villiaumite (sodium fluoride) by PBE => volume per atom 13.1 Å³/atom; vs experimental value: volume = 12.44 Å³/atom (303 K, diffraction)